DFT results

According to LDA, In1 Sb1 (Pm-3m, No. 221) (lattice fixed to that of RhIn) (remark: doubtful) has a density of states within about 0.2 eV of the Fermi level of 0.370 states/eV per atom.

According to PBE, alpha-Ta2C (P-3m1, No. 164) has a density of states within about 0.2 eV of the Fermi level of 0.240 states/eV per atom.

According to PBE, hcp Ru (P63/mmc) (at 6 GPa) has a density of states within about 0.2 eV of the Fermi level of 0.692 states/eV per atom and a mean Fermi velocity of 7.652 10⁵ m/s.

According to r²SCAN, NiAs-type SnCu (P63/mmc) has a density of states within about 0.2 eV of the Fermi level of 0.299 states/eV per atom, a mean Fermi velocity of 11.73 10⁵ m/s, a Drude plasma energy (mean over directions) of 8.306 eV, a Drude plasma energy (in the basal plane) of 8.609 eV, a Drude plasma energy (along c) of 7.665 eV and a resistivity times mean free path, ρλ (mean over directions) of 9.077 10⁻¹⁶ Ω m².

According to AM05, Al1 Cd2 Zr1 (Fm-3m, No. 225) has a density of states within about 0.2 eV of the Fermi level of 0.916 states/eV per atom and a mean Fermi velocity of 3.898 10⁵ m/s.

According to PBE, ordered Hf0.5Zr0.5TiN (Amm2, No. 38) has a density of states within about 0.2 eV of the Fermi level of 0.492 states/eV per atom.

At the PBE level, epsilon-HfH2 (I4/mmm) shows a density of states within about 0.2 eV of the Fermi level of 0.169 states/eV per atom, a mean Fermi velocity of 5.012 10⁵ m/s, a Drude plasma energy (mean over directions) of 4.057 eV, a Drude plasma energy (in the basal plane) of 4.019 eV, a Drude plasma energy (along c) of 4.131 eV and a resistivity times mean free path, ρλ (mean over directions) of 18.66 10⁻¹⁶ Ω m².

According to revPBE, alpha-Hf (pressure: 4 GPa) has a density of states within about 0.2 eV of the Fermi level of 0.769 states/eV per atom, a mean Fermi velocity of 3.724 10⁵ m/s, a Drude plasma energy (mean over directions) of 4.188 eV, a Drude plasma energy (in the basal plane) of 4.118 eV, a Drude plasma energy (along c) of 4.323 eV and a resistivity times mean free path, ρλ (mean over directions) of 13.90 10⁻¹⁶ Ω m².

According to PBE, Ni1 Ti1 (P4/nmm, No. 129) has a density of states within about 0.2 eV of the Fermi level of 1.230 states/eV per atom and a mean Fermi velocity of 2.171 10⁵ m/s.

At the revPBE level, L12 ScAl3 (Pm-3m) (-1.5% biaxial strain in the (110) plane) shows a density of states within about 0.2 eV of the Fermi level of 0.335 states/eV per atom, a mean Fermi velocity of 6.994 10⁵ m/s, an energy relative to the unstrained cell of 4.653 meV/atom and a mean in-plane stress, positive in tension of -3.081 GPa.

At the optB88-vdW level, hexagonal WC (P-6m2, No. 187) shows a density of states within about 0.2 eV of the Fermi level of 0.144 states/eV per atom.

At the r²SCAN level, fcc Ir (Fm-3m) (at 10 GPa) shows a density of states within about 0.2 eV of the Fermi level of 0.841 states/eV per atom, a mean Fermi velocity of 8.461 10⁵ m/s, a Drude plasma energy (mean over directions) of 11.04 eV and a resistivity times mean free path, ρλ (mean over directions) of 3.679 10⁻¹⁶ Ω m². Experimentally, Ir (Fm-3m) has a product of resistivity and mean free path of 3.8 10⁻¹⁶ Ω m² (film, 295 K, by Fuchs' model, Fuchs-Sondheimer fit of resistivity against thickness).

According to r²SCAN, A15 Nb3Sb (remark: doubtful) has a density of states within about 0.2 eV of the Fermi level of 0.431 states/eV per atom.

According to optB86b-vdW, Ag1 In2 Ni3 (P-6m2, No. 187) has a density of states within about 0.2 eV of the Fermi level of 0.572 states/eV per atom.

According to PBEsol, B2 ZrRu ((001) in-plane biaxial strain of +1.5%) has a density of states within about 0.2 eV of the Fermi level of 0.311 states/eV per atom, a Drude plasma energy (mean over directions) of 4.803 eV, a Drude plasma energy (in the basal plane) of 4.773 eV, a Drude plasma energy (along c) of 4.861 eV, a resistivity times mean free path, ρλ (mean over directions) of 16.55 10⁻¹⁶ Ω m² and a resistivity times mean free path, ρλ (in the basal plane) of 16.71 10⁻¹⁶ Ω m².

At the r²SCAN level, CrB-type CaSi (Cmcm, No. 63) shows a density of states within about 0.2 eV of the Fermi level of 0.381 states/eV per atom and a mean Fermi velocity of 3.985 10⁵ m/s.

According to LDA, Al1 Au2 Ti1 (Fm-3m, No. 225) (lattice fixed to that of ScAu2Al) has a density of states within about 0.2 eV of the Fermi level of 0.608 states/eV per atom.

At the TPSS level, TaAl3 (I4/mmm) (on the lattice of VAl3) shows a density of states within about 0.2 eV of the Fermi level of 0.133 states/eV per atom.

At the PW91 level, hcp Sc (P63/mmc, No. 194) (-4.5% [0001] uniaxial strain) shows a density of states within about 0.2 eV of the Fermi level of 1.808 states/eV per atom, a mean Fermi velocity of 2.641 10⁵ m/s, a Drude plasma energy (mean over directions) of 4.096 eV, a Drude plasma energy (in the basal plane) of 3.355 eV, a Drude plasma energy (along c) of 5.275 eV and a resistivity times mean free path, ρλ (mean over directions) of 8.721 10⁻¹⁶ Ω m².

According to PBEsol, CsCl-type MgAg has a density of states within about 0.2 eV of the Fermi level of 0.276 states/eV per atom, a mean Fermi velocity of 12.69 10⁵ m/s, a shear modulus (Hill average) of 31.95 GPa, a Young's modulus (Hill average) of 83.64 GPa, an elastic constant C11 of 91.05 GPa and an elastic constant C12 of 63.86 GPa. In the lab, it shows a C11 of 87.2 GPa (beta', single crystal, 77 K) and a C12 of 56.35 GPa (beta', single crystal, 300 K).

At the PBE level, Cu1 Mg1 P1 (P63/mmc, No. 194) shows a density of states within about 0.2 eV of the Fermi level of 0.115 states/eV per atom.

At the PBEsol level, Pt (Fm-3m, No. 225) shows a density of states within about 0.2 eV of the Fermi level of 1.788 states/eV per atom, a mean Fermi velocity of 4.374 10⁵ m/s, a Drude plasma energy (mean over directions) of 8.921 eV and a resistivity times mean free path, ρλ (mean over directions) of 3.418 10⁻¹⁶ Ω m². When Pt (Fm-3m) is measured, the plasma energy is 5.15 eV (fcc, optical).

According to PBEsol, Cd1 Cu1 (P4/mmm, No. 123) (lattice fixed to that of PdCd) has a density of states within about 0.2 eV of the Fermi level of 0.269 states/eV per atom.

According to PBE, CoMoSi4 (P4/mmm) has a density of states within about 0.2 eV of the Fermi level of 0.237 states/eV per atom.

According to r²SCAN, L12 HfAl3 has a density of states within about 0.2 eV of the Fermi level of 0.405 states/eV per atom and a mean Fermi velocity of 8.499 10⁵ m/s.

At the PBEsol level, Cu2 P2 Sr1 (I4/mmm, No. 139) shows a density of states within about 0.2 eV of the Fermi level of 0.304 states/eV per atom.

At the RPBE level, Au1 Cd1 (P63/mmc, No. 194) shows a density of states within about 0.2 eV of the Fermi level of 0.249 states/eV per atom and a mean Fermi velocity of 11.61 10⁵ m/s.

According to LDA, Ir1 Nb3 (Pm-3n, No. 223) has a density of states within about 0.2 eV of the Fermi level of 0.684 states/eV per atom.

At the r²SCAN level, Cu1 Ir1 W2 (Pmm2, No. 25) (lattice fixed to that of W2IrPt) shows a density of states within about 0.2 eV of the Fermi level of 0.631 states/eV per atom, a mean Fermi velocity of 4.107 10⁵ m/s, a Drude plasma energy (mean over directions) of 4.849 eV and a resistivity times mean free path, ρλ (mean over directions) of 10.37 10⁻¹⁶ Ω m².

At the r²SCAN level, Si4 V1 W1 (P4/mmm, No. 123) shows a density of states within about 0.2 eV of the Fermi level of 0.288 states/eV per atom, a shear modulus (Hill average) of 183.3 GPa, a Young's modulus (Hill average) of 425.7 GPa, an elastic constant C11 of 353.2 GPa, an elastic constant C12 of 148.0 GPa and an elastic constant C13 of 95.02 GPa.

At the r2SCAN+D3(BJ) level, Nb1 P2 (P6/mmm, No. 191) shows a density of states within about 0.2 eV of the Fermi level of 0.639 states/eV per atom and a mean Fermi velocity of 6.884 10⁵ m/s.

According to PBEsol, B2 NiAl (Pm-3m, No. 221) has a density of states within about 0.2 eV of the Fermi level of 0.410 states/eV per atom, a mean Fermi velocity of 7.077 10⁵ m/s, a shear modulus (Hill average) of 79.35 GPa, a Young's modulus (Hill average) of 206.6 GPa, an elastic constant C11 of 224.8 GPa and an elastic constant C12 of 147.8 GPa. Measurements on it find a shear modulus of 76 GPa, a Young's modulus of 188 GPa (polycrystal, 298 K), a C11 of 211.5 GPa (B2) and a C12 of 137 GPa.